## La4Ni2In5 [P2/m]
r²SCAN results
unscreened plasma energy of free electrons: 3.38 eV
least unscreened plasma energy over polarisations: 2.79 eV
lowest plasmon: 11.65 eV
plasmonic quality −ε1/ε2 at 633 nm: 0.29
sunlight absorbed by an opaque piece: 39 %
daylight through a 10 nm film: 28 %

## CsNa2Cu3As2 [R-3m]
HSE results
calculated least direct gap: 1.11 eV
calculated band gap with spin-orbit coupling: 1.05 eV

## Mg5Ag6Au [Immm]
r²SCAN results
states at the Fermi level per eV per atom of its element (Ag 4d): 0.028
states at the Fermi level per eV per atom of its element (Au 5d): 0.056

## aluminum orthoarsenate [C222_1]
r²SCAN results
shear modulus: 25.4 GPa
Young's modulus: 48.8 GPa
Poisson ratio: -0.04
density: 3.03 g/cm³
hydrostatic bulk modulus: 15.0 GPa
universal anisotropy index: 1.3
experiment: AlAsO4 (P3121): density 3.25 g/cm³; AlAsO4 (low-quartz type, P3121): bulk modulus 36 GPa (single crystal, single-crystal X-ray diffraction in diamond-anvil cell)

## Ni2Ti3V(PO4)6 [P1]
r²SCAN+U results
log moment slope with log volume: 0.04
hydrostatic bulk modulus: 143 GPa

## YMgGaGe2 [P3m1]
r²SCAN results
field gradient Vzz (Ga): -1.05 ×10²¹ V/m²
field gradient's asymmetry (Ga): 0.00
quadrupole coupling size (Ga): 4.32 MHz
highest NQR line (Ga): 2.16 MHz

## CsRe3S4Br2 [P2_1/c]
r²SCAN+rVV10 results
mean Bader basin volume (Cs): 38.2 Å³
mean Bader basin volume (Re): 13.2 Å³
mean Bader basin volume (S): 26.9 Å³
mean Bader basin volume (Br): 37.5 Å³

## Ir3InB [Pm-3m]
r²SCAN results
states at the Fermi level: 0.44 per eV per atom

## Sr4Cu2Al3 [C2/m]
r²SCAN results
volume: 28.2 Å³/atom

## Mo(SO4)2 [P-1]
r²SCAN+U+rVV10 results
calculated least direct gap: 1.60 eV

## Sc3Ru2In [P4/mmm]
r²SCAN results
mean Bader charge (Sc): 1.47 e
mean Bader charge (Ru): -1.72 e
mean Bader charge (In): -0.97 e

## CaAlPaO5 [C2/c]
r²SCAN results
electrons per atom (filled shells, Al 3p): 0.7
band centre from the valence band top (filled shells, Al 3p): -2.78 eV
electrons per atom (filled shells, Pa 6d): 1.6
band centre from the valence band top (filled shells, Pa 6d): -2.87 eV
electrons per atom (filled shells, Pa 5f): 1.5
band centre from the valence band top (filled shells, Pa 5f): -1.54 eV